DFT results

At the DFT-r2SCAN level, orthorhombic Pd14CuAu in Amm2 shows a V/N of 14.9 Å3/atom.
According to DFT-r2SCAN, AgAuIn4 in P4/mmm has a V/N of 23.9 Å3/atom.
According to r2SCAN+rVV10, orthorhombic Ba4Gd2Cd3S10 in Cmc21 has a V/N of 26.2 Å3/atom.
According to DFT-r2SCAN, hexagonal LaPtP in P63/mmc has a V/N of 21.2 Å3/atom.
According to r2SCAN+U+rVV10, monoclinic FrMoBr6 in C2/c has a V/N of 32.4 Å3/atom.
At the DFT-r2SCAN level, Co2NbSn in Fm-3m shows a V/N of 14.6 Å3/atom. Experimentally, it has a volume of 14.56 Å³/atom (diffraction).
At the r2SCAN+rVV10 level, hexagonal Ba3V2Se3S4 in P63 shows a V/N of 27.2 Å3/atom.
According to DFT-r2SCAN, monoclinic Pd2RhO4 in C2/m has a V/N of 11.1 Å3/atom.
According to DFT-r2SCAN, Ba3CdPtO6 in R-3c has a V/N of 16.1 Å3/atom.
According to r2SCAN+rVV10, trigonal Rb3I2Cl in P-3m1 has a V/N of 43.6 Å3/atom.
At the DFT-r2SCAN level, hexagonal Y3Pd2Sn3 in P-62m shows a V/N of 23.5 Å3/atom.
At the DFT-r2SCAN level, monoclinic NaBi(CO3)2 in C2/c shows a V/N of 12.4 Å3/atom.
At the DFT-r2SCAN level, orthorhombic Sc2HfRu2 in Cmmm shows a V/N of 19.6 Å3/atom.
At the DFT-r2SCAN level, ScMgAl2 in P4/mmm shows a V/N of 18.6 Å3/atom.
According to r2SCAN+U, monoclinic Cu3O2(SO4) in P21 has a V/N of 11.1 Å3/atom.
According to DFT-r2SCAN, rhombohedral EuHfP2 in R-3m has a V/N of 21.4 Å3/atom.
At the DFT-r2SCAN level, monoclinic CoRhSb6 in C2/m shows a V/N of 24.2 Å3/atom.
At the DFT-r2SCAN level, monoclinic HfTi2Ni2Pd2As4 in Pm shows a V/N of 16.0 Å3/atom.
According to DFT-r2SCAN, tetragonal Am2PoO2 in I4/mmm has a V/N of 21.4 Å3/atom.
At the r2SCAN+rVV10 level, orthorhombic BaBi2CuS4 in Cmcm shows a V/N of 24.3 Å3/atom.
According to DFT-r2SCAN, monoclinic YSc3Ni2 in C2/m has a V/N of 19.9 Å3/atom.
At the DFT-r2SCAN level, tetragonal HfZrAgAu in P4mm shows a V/N of 19.6 Å3/atom.
At the DFT-r2SCAN level, trigonal Pa(SO4)2Br in P-3m1 shows a V/N of 15.3 Å3/atom.
At the DFT-r2SCAN level, tetragonal MnFeIr4Ga2 in P4/mmm shows a V/N of 13.8 Å3/atom.